DFT results

| formula | space group | case | lab value | functional | result |
|---|---|---|---|---|---|
| L21 MnFe2Si | - | - | - | DFT-LDA | lowest optical phonon at the zone centre (negative if imaginary) 265.7 cm⁻¹ |
| Mg5CdZn4Sn2 intermetallic | I4/mmm, No. 139 | +2.4% biaxial strain parallel to (001), zero out-of-plane strain | - | DFT (PBEsol) | lowest optical phonon at the zone centre (negative if imaginary) 24.18 cm⁻¹ |
| gallium aluminum phosphide Ga2AlP3 | I-4m2, No. 119 | - | - | DFT (PBEsol) | lowest optical phonon at the zone centre (negative if imaginary) 95.56 cm⁻¹; mean lattice thermal conductivity at 300 K 44.97 W/(m K); lattice thermal conductivity across the c axis at 300 K 47.91 W/(m K); mean lattice thermal conductivity at 300 K with a single isotope of each element 46.17 W/(m K) |
| YAl2 | P6/mmm | +1% biaxial strain in the (0001) plane | - | r2SCAN meta-GGA | lowest optical phonon at the zone centre (negative if imaginary) 164.7 cm⁻¹ |
| CuIn2PSe2 | I-4m2, No. 119 | P = 2 GPa | - | DFT (PBEsol) | lowest optical phonon at the zone centre (negative if imaginary) 44.09 cm⁻¹ |
| KNa4CuO2Se | P4/mmm, No. 123 | +3% axial strain along [001] at fixed cross-section | - | DFT (PBEsol) | lowest optical phonon at the zone centre (negative if imaginary) 68.62 cm⁻¹; mean electronic relative permittivity 3.654; long-wavelength refractive index (mean over directions) 1.912 |
| silver phosphide AgP2 | P21/c, No. 14 | +1% isotropic strain within the (100) plane | unstrained AgP2 (P21/c): thermal conductivity = 1.2 W/(m K) (polycrystal, 295 K, less the electrons' part, lattice part of the measured thermal conductivity) | DFT (PBEsol) | lowest optical phonon at the zone centre (negative if imaginary) 56.59 cm⁻¹; mean lattice thermal conductivity at 300 K 1.383 W/(m K); mean lattice thermal conductivity at 300 K with a single isotope of each element 1.384 W/(m K) |
| Cs4BeSb2 | R-3m | on the lattice of Cs4BeAs2 | - | r2SCAN meta-GGA | lowest optical phonon at the zone centre (negative if imaginary) 17.72 cm⁻¹; mean electronic relative permittivity 4.904; long-wavelength refractive index (mean over directions) 2.214 |
| CdZn4SeTe4 | R3m, No. 160 | +1.2% isotropic strain within the (10-10) plane | - | r2SCAN meta-GGA | lowest optical phonon at the zone centre (negative if imaginary) 26.87 cm⁻¹ |
| Au3ZnGa2 intermetallic | P4/mmm, No. 123 | - | - | DFT (PBEsol) | lowest optical phonon at the zone centre (negative if imaginary) 25.84 cm⁻¹ |
| Ag2HgCl2Br2 | C2, No. 5 | sheared by +3.38% between the [001] and [010] axes | - | r2SCAN meta-GGA | lowest optical phonon at the zone centre (negative if imaginary) 15.61 cm⁻¹; mean electronic relative permittivity 3.893; long-wavelength refractive index (mean over directions) 1.973 |
| gallium aluminum nitride GaAl2N3 | I-4m2, No. 119 | - | GaAl2N3 (alloy, P63mc): refractive index = 2.174 (film, in the basal plane, prism coupling at 632.8 nm) | DFT (PBEsol) | lowest optical phonon at the zone centre (negative if imaginary) 210.1 cm⁻¹; mean electronic relative permittivity 4.993; long-wavelength refractive index (mean over directions) 2.235; birefringence (extraordinary less ordinary index) -0.003 |
| Ti3Pt2CoAl3 intermetallic | P-62m, No. 189 | - | - | MACE-MPA-0 (machine-learned potential) | lowest optical phonon at the zone centre (negative if imaginary) 75.54 cm⁻¹ |
| BeZn3S4 | P-43m | +0.8% uniaxial strain along [001] | - | r2SCAN meta-GGA | lowest optical phonon at the zone centre (negative if imaginary) 97.13 cm⁻¹; mean electronic relative permittivity 5.316; long-wavelength refractive index (mean over directions) 2.306; birefringence (extraordinary less ordinary index) 0.008 |
| copper indium scandium oxide Cu2InScO4 | P2/m, No. 10 | - | - | DFT (PBEsol) | lowest optical phonon at the zone centre (negative if imaginary) 34.90 cm⁻¹; mean lattice thermal conductivity at 300 K 14.40 W/(m K); mean lattice thermal conductivity at 300 K with a single isotope of each element 14.59 W/(m K) |
| Zn2PbSiSbP3 | P1, No. 1 | - | - | PET-MAD-S 1.6 (machine-learned potential) | lowest optical phonon at the zone centre (negative if imaginary) 66.94 cm⁻¹ |
| ordered Ta0.25Nb0.75Mo | Pmmm, No. 47 | - | - | DFT (PBEsol) | lowest optical phonon at the zone centre (negative if imaginary) 92.58 cm⁻¹; electron-phonon coupling constant λ 0.273; electrons' mean free path at 300 K 15.69 nm |
| CoP | I41md | - | - | DFT (PBEsol) | lowest optical phonon at the zone centre (negative if imaginary) 118.4 cm⁻¹ |
| In4GaP4Sb | Imm2, No. 44 | P = 6 GPa | - | HSE06 hybrid DFT | lowest optical phonon at the zone centre (negative if imaginary) 30.52 cm⁻¹ |
| BaMgGa3 intermetallic | I-4m2, No. 119 | - | - | PET-OMAD-S (machine-learned potential) | lowest optical phonon at the zone centre (negative if imaginary) 65.00 cm⁻¹ |
| CaLa2Ga3 intermetallic | P4/mmm, No. 123 | - | - | r2SCAN meta-GGA | lowest optical phonon at the zone centre (negative if imaginary) 56.72 cm⁻¹ |
| MgCdSTe | P3m1, No. 156 | - | - | DFT (PBEsol) | lowest optical phonon at the zone centre (negative if imaginary) 38.01 cm⁻¹; mean lattice thermal conductivity at 300 K 6.505 W/(m K); lattice thermal conductivity across the c axis at 300 K 6.740 W/(m K); lattice thermal conductivity along the c axis at 300 K 6.035 W/(m K); mean lattice thermal conductivity at 300 K with a single isotope of each element 6.703 W/(m K) |
| niobium vanadium oxide NbVO5 | P4/nmm, No. 129 | P = 9 GPa | - | DFT (PBEsol) | lowest optical phonon at the zone centre (negative if imaginary) -118.1 cm⁻¹ |
| In4PNSb2 | R3m, No. 160 | - | - | r2SCAN meta-GGA | lowest optical phonon at the zone centre (negative if imaginary) 27.48 cm⁻¹ |